Calculated properties

According to HSE06, TiZrLi₄N₄ [P3̄m1, #164] has a computed Eg (direct) of 2.46 eV and a computed band-gap energy (incl. SOC) of 2.13 eV.
Experiment gives CuLaSrS3 (alloy, Pnma) a band gap of 1.86 eV (diffuse reflectance). According to HSE06, CuLaSrS₃ [Pnma, #62] has a computed Eg (direct) of 2.39 eV.
When Sc2CaO4 (Pnma) is measured, the density is 3.89 g/cm³. At the HSE06 level, Sc₂CaO₄ [Pnma, #62] shows a computed Eg (direct) of 5.25 eV, a density of 3.92 g/cm3 and a formation energy ΔEcp relative to the most competing phases of -7 meV per atom.
According to HSE06, CdI2-type SiS₂ has a computed Eg (direct) of 2.82 eV.
At the HSE06 level, CaTe2O5 [P21/c] shows a computed Eg (direct) of 4.96 eV, a computed band-gap energy (incl. SOC) of 4.84 eV, a density of 4.45 g/cm3 and a formation energy ΔEcp relative to the most competing phases of -19 meV per atom.
According to HSE06, Sc₂Sr₃O₅Se [P4/mmm, #123] has a computed Eg (direct) of 4.28 eV and a computed band-gap energy (incl. SOC) of 4.14 eV.
According to HSE06, ordered Hg₀.₂₅Cd₀.₇₅S [P4̄3m, #215] has a computed Eg (direct) of 1.66 eV.
At the HSE06 level, PtAgAsS₂ [Cmc2₁, #36] shows a computed Eg (direct) of 1.14 eV and a computed band-gap energy (incl. SOC) of 0.69 eV.